First-principles data

K<sub>4</sub>Zr<sub>5</sub>O<sub>12</sub> (P-3m1)
functional: HSE06 hybrid DFT
calculated energy gap: 4.64 eV

SrInI<sub>3</sub> (Cmcm)
functional: HSE06 hybrid DFT
calculated energy gap: 3.49 eV

Al<sub>2</sub>SnO<sub>5</sub> (Cmcm)
functional: r2SCAN meta-GGA
calculated energy gap: 4.05 eV

K<sub>2</sub>CoPt<sub>2</sub>S<sub>4</sub> (C2/m)
functional: HSE06 hybrid DFT
calculated energy gap: 1.99 eV

YNiSi3 (Cmmm)
functional: r2SCAN meta-GGA
calculated energy gap: 0.00 eV
experimental value: band gap = 0 eV (a metal, no gap)

hexagonal FeInO<sub>3</sub>
functional: r2SCAN+U
calculated energy gap: 2.03 eV

As<sub>4</sub>S<sub>3</sub> (Pnma)
functional: HSE06+D3
calculated energy gap: 2.52 eV

Cs2Na2B10O17 (C2/c)
functional: r2SCAN+rVV10
calculated energy gap: 5.40 eV

Li<sub>4</sub>Ni<sub>3</sub>V<sub>3</sub>Sb<sub>2</sub>O<sub>16</sub> (Cm)
functional: r2SCAN+U
calculated energy gap: 0.36 eV

CsNaS (P4/nmm)
functional: HSE06 hybrid DFT
calculated energy gap: 3.49 eV

dolomite-type BaTi(BO3)2 (R-3)
functional: HSE06 hybrid DFT
calculated energy gap: 4.24 eV

W2As3 (C2/m)
functional: r2SCAN meta-GGA
calculated energy gap: 0.00 eV
experimental value: band gap = 0 eV (metallic, no gap)

Ca3AsP2 (P-62m)
functional: HSE06 hybrid DFT
calculated energy gap: 0.91 eV

Al<sub>5</sub>As<sub>2</sub>PSe<sub>3</sub> (Pmm2)
functional: r2SCAN meta-GGA
calculated energy gap: 1.52 eV

CaMnSe<sub>2</sub> (P3m1)
functional: HSE06 hybrid DFT
calculated energy gap: 2.90 eV

Ge3Te4 (R-3m)
functional: HSE06 hybrid DFT
calculated energy gap: 0.00 eV

Gd<sub>2</sub>Ni<sub>2</sub>Al (Immm)
functional: r2SCAN meta-GGA
calculated energy gap: 0.00 eV

orthorhombic SiSe<sub>2</sub>
functional: HSE06 hybrid DFT
calculated energy gap: 2.63 eV
experimental value: SiSe2 (phase not stated): band gap = 2.4 eV

CaAgSb (P6<sub>3</sub>/mmc)
functional: r2SCAN+rVV10
calculated energy gap: 0.00 eV

WSeS (P-6m2)
functional: HSE06 hybrid DFT
calculated energy gap: 1.24 eV
experimental value: WSeS (P3m1): optical gap = 1.89 eV (film, 1 layer, 4 K, reflectance contrast and photoluminescence)

Sc<sub>2</sub>GaAs (Cmcm)
functional: r2SCAN meta-GGA
calculated energy gap: 0.00 eV

Na<sub>2</sub>PdSe<sub>2</sub> (Cmc2<sub>1</sub>)
functional: HSE06+D3
calculated energy gap: 1.58 eV

Gd<sub>3</sub>(BO<sub>3</sub>)S<sub>3</sub> (P-1)
functional: HSE06 hybrid DFT
calculated energy gap: 2.41 eV

Al<sub>4</sub>SnO<sub>7</sub> (Pmn2<sub>1</sub>)
functional: DD-r2SCANH with spin-orbit coupling
calculated energy gap: 6.20 eV

InGeS<sub>3</sub> (P-31m)
functional: HSE06 hybrid DFT
calculated energy gap: 2.03 eV

Sr<sub>3</sub>ZnAs<sub>2</sub>O<sub>9</sub> (P-3m1)
functional: r2SCANh
calculated energy gap: 0.95 eV

(ClOF<sub>2</sub>)(PF<sub>6</sub>) (Pna2<sub>1</sub>)
functional: HSE06 hybrid DFT
calculated energy gap: 5.54 eV

NaCuS<sub>2</sub> (P2<sub>1</sub>/c)
functional: HSE06 hybrid DFT
calculated energy gap: 1.72 eV

Fe<sub>2</sub>Al<sub>4</sub>O<sub>9</sub> (P-3c1)
functional: HSE06 hybrid DFT
calculated energy gap: 3.88 eV

PaV3O6 (R3)
functional: HSE06 hybrid DFT
calculated energy gap: 1.23 eV

Sc2TeSe2 (Immm)
functional: HSE06 hybrid DFT
calculated energy gap: 1.43 eV

Li<sub>2</sub>SnGeS<sub>4</sub> (I-42m)
functional: HSE06 hybrid DFT
calculated energy gap: 2.41 eV